Calculated properties

- Al5Ga2P7 in R3m, on the lattice of Ga2Al5As7: PBEsol theoretical direct band gap 1.474 eV
- CaSb2S3O in Cm: DD-RSH-CAM theoretical direct band gap 2.492 eV
- γ-CuBr in F-43m, at 0.5 GPa: HSE06 theoretical direct band gap 2.139 eV; vs experiment: CuBr (zinc blende, F-43m) at ambient pressure: band gap 3.05 eV (298 K)
- AcCsF4 in P4/mmm, +3% uniaxial strain along [001]: HSEsol theoretical direct band gap 8.050 eV
- AgCuTe4O10 in P-1: r²SCAN+D3(BJ) theoretical direct band gap 0.636 eV
- K2CdGeS4 in I-4: PBEsol theoretical direct band gap 2.221 eV
- TlRbI2O6 in Pm, on the lattice of KRbI2O6: HSE06 theoretical direct band gap 3.921 eV
- half-Heusler lithium zinc phosphide, -1% biaxial strain in the (111) plane: PBEsol theoretical direct band gap 1.706 eV
- HfTeS4 in C2/m: HISS+SOC theoretical direct band gap 1.597 eV
- ordered Mg0.2Zn0.8O in R3m: r²SCANh theoretical direct band gap 2.349 eV; vs experiment: Mg0.2Zn0.8O (alloy, Fm-3m): smallest direct gap 4.73 eV (film, abstract says band gap)
- monoclinic gallium monotelluride: HSE06+D3(BJ) theoretical direct band gap 1.702 eV; vs experiment: band gap 1.65 eV (room-temperature photoluminescence peak)
- LaSeO3F in P-1, -1.5% uniaxial strain along [001]: M08-SO theoretical direct band gap 8.189 eV
- zinc blende gallium mononitride in F-43m, +1.5% uniaxial strain along [111]: TM theoretical direct band gap 1.613 eV; vs experiment: unstrained GaN (zincblende, F-43m): band gap 3.3 eV (low temperature)
- ordered MgScMo0.5W0.5O4 in C2/m, at 5 GPa: r²SCAN+D3(BJ)-ATM (remark: not the ground state) theoretical direct band gap 0.747 eV
- ZnNaRbS2 in C2/c, +5.4% shear strain between [010] and [100]: r2SCAN theoretical direct band gap 2.862 eV
- GeSeH2 in Cm, on the lattice of GeSH2: DD-RSH-CAM theoretical direct band gap 3.648 eV